DFT results

According to HSE06@PBE, monoclinic SnGe₇Se₈ (space group Cm, no. 8) has a theoretical smallest direct gap of 1.351 eV.
According to B3LYP, rhombohedral lithium niobate (space group R3m, no. 160) has a theoretical smallest direct gap of 5.472 eV. As measured, LiNbO3 (R3c) has a smallest direct gap of 4.3 eV (single crystal, 298 K, direct transition).
At the HSE06 hybrid DFT level, hexagonal CdMgS₂ (space group P6̄m2, no. 187) shows a theoretical smallest direct gap of 2.065 eV.
At the optB88-vdW level, rhombohedral ScGaO₃ (space group R3c, no. 161) shows a theoretical smallest direct gap of 3.582 eV.
According to HSE06 hybrid DFT, orthorhombic chromium trioxide (space group Ama2, no. 40) (remark: doubtful: the step to a band edge, which was taken from another method's bands, may not hold here) has a theoretical smallest direct gap of 3.335 eV. Measurements on it find an optical gap of 2.0 eV.
According to GW (G0W0 from PBEsol), HfSnO4 (space group Cmmm) (+2.4% uniaxial strain along [100]) has a theoretical smallest direct gap of 3.792 eV.
At the PBEsol+D3(BJ) level, rock-salt AgCl (space group Fm-3m) (-0.5% biaxial strain in the (001) plane) shows a theoretical smallest direct gap of 3.386 eV. Measurements on unstrained AgCl (Fm-3m) find a smallest direct gap of 5.15 eV (single crystal, direct transition at zone centre).
At the WC level, trigonal Cd₄SSeTe₂ (space group P3m1, no. 156) (remark: doubtful: the gap is so narrow that the bands may be crossed or inverted) shows a theoretical smallest direct gap of 0.060 eV.
At the HSE06@PBE level, SnSe2 (space group Fd-3m) shows a theoretical smallest direct gap of 1.122 eV. When SnSe2 (CdI2 type, P-3m1) is measured, the smallest direct gap is 1.62 eV (single crystal, 300 K, forbidden direct transitions, optical absorption edge).
At the HSE06@PBE level, HfZrO4 (space group P21/c) shows a theoretical smallest direct gap of 5.687 eV.
According to DFT (PBE), CsSnBrCl₂ perovskite (space group P4/mmm, no. 123) has a theoretical smallest direct gap of 0.655 eV. In the lab, CsSnBrCl2 (alloy, Pm-3m) shows a band gap of 2.42 eV (diffuse reflectance).
At the GW (G0W0 from PBE) level, marcasite-type iron diselenide (space group Pnnm, no. 58) (remark: doubtful) shows a theoretical smallest direct gap of 0.848 eV.